| formula | symmetry | case | method | remark | result | measured |
|---|---|---|---|---|---|---|
| Mg₃CdHf₄Pt₆ | Pm | - | GGA-PBEsol | doubtful: it relaxed to a cell whose proportions differ from the given one's by over 8% | mean atomic volume 18.4 Å3/atom | - |
| Pr2BiO2 | I4/mmm | (101) surface, 7.6 Å film | GGA-PBEsol | - | mean nearest-neighbour distance 2.432 angstrom; slab thickness between the outermost nuclei 5.960 angstrom; shortest interatomic distance 2.172 angstrom | - |
| BaSrSi | Pnma | (100) surface, 8.4 Å film | r²SCAN | - | electron affinity χ 1.62 eV | - |
| MgHgS₂ | Cm | - | HSE | - | shortest interatomic distance 2.448 angstrom | - |
| RuAl₁₂ | Im-3 | neutral Al-site vacancy (V(Al)), 26-atom cell | GGA-PBEsol | - | electronic DOS in a window of about ±0.4 eV centered on the Fermi energy 0.301 states/eV per atom | - |
| Rb2HfCl6 | R-3 | - | WC | - | theoretical minimum direct energy gap 3.999 eV | - |
| CsCuF3 | P4/mbm | (101) surface, 10.0 Å film | r2SCAN+D3(BJ) | doubtful: it includes the strain energy of another functional's geometry | E_surf 0.47 J m⁻² | - |
| Ag4CdGe2S7 | Cc | Pb substituting for Ge (site 2 of 2), 1 in 4 | LDA | - | theoretical largest energy gap near the Fermi level 0.414 eV; theoretical highest occupied to lowest unoccupied eigenvalue gap 0.150 eV | - |
| Si7C | Cm | B substituting for C (site 1 of 2), 16.7% B | r²SCAN | - | unit-cell parameter a 13.69 angstrom; b-axis length 3.620 angstrom; unit-cell edge length c 12.64 angstrom; mean distance between the dopant and its 4 nearest neighbours 2.099 angstrom; ΔV_atom/V_atom 0.495 % | - |
| ZrTiNi₂Ge₂ | P-4m2 | - | r²SCAN | - | incompressibility 153 GPa | - |
| 4H-ZnS | P63mc | Zr substituting for Zn (site 2 of 2), 1 in 16 | LDA | doubtful: it includes the strain energy of another functional's geometry | ΔE_sub 1.49 eV | - |
| InAl₂BN₄ | P-42m | neutral In-site vacancy (V(In)), 32-atom cell, from the pure elements | SevenNet-0+D3(BJ) (machine-learned potential) | - | formation enthalpy 4.41 eV | - |
| InAl₃AsSb₃ | Pm | neutral As-on-Sb antisite defect (As(Sb)) (next to 4 Al), 32-atom cell | LDA | - | theoretical highest occupied to lowest unoccupied eigenvalue gap 0.092 eV | - |
| CdHgTe₂ | Pnma | (001) surface, 6.0 Å film | HSE | - | theoretical minimum direct energy gap 1.215 eV | - |
| YCo₂Zn | R3m | neutral Zn-site vacancy (V(Zn)), 32-atom cell | GGA-PBEsol | - | electronic DOS in a window of about ±0.4 eV centered on the Fermi energy 0.990 states/eV per atom; spin polarization P close to the Fermi level -28.83 %; total magnetization of the cell 17.26 μB; max. atomic spin moment ms 1.304 μB | - |
| chalcopyrite copper gallium sulfide | I-42d | Pb at the Ga position (Pb(Ga)), 1 in 8 | WC | - | theoretical largest energy gap near the Fermi level 0.521 eV; theoretical highest occupied to lowest unoccupied eigenvalue gap 0.000 eV | undoped CuGaS2 (chalcopyrite, I-42d): band gap = 2.43 eV (300 K) |
| Zr₄SiC₂ | Cmcm | - | r²SCAN | - | formation enthalpy -0.93 eV/atom | - |
| Mn2TiS4 | C2/m | - | LDA | - | electronic DOS in a window of about ±0.2 eV centered on the Fermi energy 0.696 states/eV per atom; spin polarization P close to the Fermi level -14.35 %; max. atomic spin moment ms 2.900 μB | - |
| B1 cadmium telluride | - | - | MACE-MPA-0 (machine-learned potential) | - | mean atomic volume 29.0 Å3/atom | CdTe (F-43m): volume = 34.01 Å³/atom (diffraction) |
| W₂MoSe₂Te₄ | P3m1 | neutral W-site vacancy (V(W)) (next to 6 Se), 36-atom cell, from the pure elements | HSE | doubtful: it includes the strain energy of another functional's geometry | formation enthalpy 5.04 eV | - |
| La₂Cu₂GeSn | P-6m2 | neutral Sn-on-Ge antisite defect (Sn(Ge)), 24-atom cell, from the pure elements | GGA-PBEsol | - | formation enthalpy 0.19 eV | - |
| Sr₂ZnAl₃ | Cm | (010) surface, 11.7 Å film | HSE | - | theoretical electronic band gap 0.00 eV | - |
| TiGa₆ | P6₃/mmc | - | HISS | - | electronic DOS in a window of about ±0.4 eV centered on the Fermi energy 0.285 states/eV per atom | - |
| B2 IrAl | Pm-3m | Ti at the Al position (Ti(Al)), 1 in 16 | r2SCAN-L | - | ΔE_sub 0.24 eV | - |
| Mg3Y3PdCuGa | P-6 | - | MACE-MPA-0 (machine-learned potential) | - | incompressibility 61 GPa | - |
| Ru₃Ge | P6₃/mmc | - | r²SCAN | - | elastic tensor component C44 5.85 GPa; Voigt-Reuss-Hill Poisson ratio ν_VRH 0.466 | - |
| Bi₆As₂SbS₁₁ | P1 | far pair | r²SCAN | doubtful: it includes the strain energy of another functional's geometry | pairwise interaction energy ΔE_int (positive = repulsive) -1.999 eV | - |
| Zr₂PtPdAl₂ | P-6m2 | neutral Pt-site vacancy (V(Pt)), 36-atom cell, from the pure elements | GGA-PBEsol | - | formation enthalpy 3.29 eV | - |
| NbFeGe | Pnma | (010) surface, 5.7 Å film | r²SCAN | - | electronic DOS in a window of about ±0.2 eV centered on the Fermi energy 0.753 states/eV per atom | - |
| TaTe₂ (tantalum ditelluride) | - | Nb at the Ta position (Nb(Ta)) in a sheet, 1 in 12 | r2SCAN+D3(BJ)-ATM | doubtful: the cells may differ in a second way, such as a distortion that only some of them made, so their differences needn't come from the stated change | ΔE_sub -0.66 eV | - |
| LaNi₉In₂ | P4/mbm | (100) surface, 4.1 Å film | GGA-PBEsol | - | electronic DOS in a window of about ±0.2 eV centered on the Fermi energy 1.192 states/eV per atom; spin polarization P close to the Fermi level -43.46 %; max. atomic spin moment ms 0.439 μB | - |
| SrPb₃Te₄ | Cmmm | neutral Sr-site vacancy (V(Sr)), 32-atom cell, from the pure elements | HSE | doubtful: it includes the strain energy of another functional's geometry | formation enthalpy 5.78 eV | - |